{"formula": "rhombohedral Rb₂Mn₄O₃F₉", "sg": "No. 146", "xc": "r2SCAN+U", "computed energy gap [eV]": 1.44}
{"formula": "MnF3", "sg": "Pm-3m", "xc": "r2SCAN+U", "computed energy gap [eV]": 0.00}
{"formula": "rhombohedral RbHoO₂", "sg": "No. 166", "xc": "HSE06", "remark": "4f levels left out", "computed energy gap [eV]": 5.10}
{"formula": "MnRuIr", "sg": "P4/mmm", "xc": "r²SCAN", "computed energy gap [eV]": 0.00}
{"formula": "trigonal Ba₂IF₃", "sg": "No. 164", "xc": "an optimally tuned hybrid with spin-orbit coupling", "computed energy gap [eV]": 7.29}
{"formula": "monoclinic LiW₂BO₈", "sg": "No. 3", "xc": "r²SCAN", "computed energy gap [eV]": 2.76}
{"formula": "orthorhombic Ba₂NiSi₂", "sg": "No. 63", "xc": "HSE06", "computed energy gap [eV]": 0.23}
{"formula": "BiCdSe2I", "sg": "C2/m", "xc": "HSE06", "computed energy gap [eV]": 2.02}
{"formula": "CsLuO2", "sg": "I-42d", "xc": "HSE06", "computed energy gap [eV]": 4.62}
{"formula": "Li2TlPS4", "sg": "I-42m", "xc": "r2SCAN+rVV10", "computed energy gap [eV]": 2.24}
{"formula": "orthorhombic Ba₂ZnP₂", "sg": "No. 72", "xc": "GW (G₀W₀@r2SCAN)", "computed energy gap [eV]": 1.42}
{"formula": "RbLiGe2S5", "sg": "P2221", "xc": "DD-r2SCANH with spin-orbit coupling", "computed energy gap [eV]": 3.78}
{"formula": "orthorhombic CsRbO", "sg": "No. 62", "xc": "HSE06", "computed energy gap [eV]": 3.46}
{"formula": "rhombohedral Na₃CuSeCl₂", "sg": "No. 166", "xc": "HSE06", "computed energy gap [eV]": 1.62}
{"formula": "tetragonal Mg₂FeH₅", "sg": "No. 139", "xc": "an optimally tuned hybrid", "computed energy gap [eV]": 2.46}
{"formula": "tetragonal NaLiTl₂Se₄", "sg": "No. 82", "xc": "HSE06", "computed energy gap [eV]": 1.61}
{"formula": "Na2CdSnS4", "sg": "I-4", "xc": "HSE06", "computed energy gap [eV]": 3.01}
{"formula": "orthorhombic LuSBr", "sg": "No. 59", "xc": "GW (G₀W₀@r2SCAN)", "computed energy gap [eV]": 4.61}
{"formula": "hexagonal PbF₂", "sg": "No. 189", "xc": "HSE06", "computed energy gap [eV]": 4.38, "experimental value": "PbF2 (Fm-3m): band gap 5.84 eV (298 K, reflectance)"}
{"formula": "orthorhombic RbK₂GaBi₂", "sg": "No. 72", "xc": "HSE06", "computed energy gap [eV]": 0.45}
{"formula": "tetragonal NaCo₃O₄", "sg": "No. 121", "xc": "r2SCAN+U", "computed energy gap [eV]": 1.25}
{"formula": "tetragonal Na₄GaS₃", "sg": "No. 82", "xc": "r²SCAN", "computed energy gap [eV]": 1.36}
{"formula": "DyI3", "sg": "C2/m", "xc": "HSE06", "remark": "4f levels left out", "computed energy gap [eV]": 3.49}
{"formula": "tetragonal KCo₂Sn₂", "sg": "No. 139", "xc": "r²SCAN", "computed energy gap [eV]": 0.00}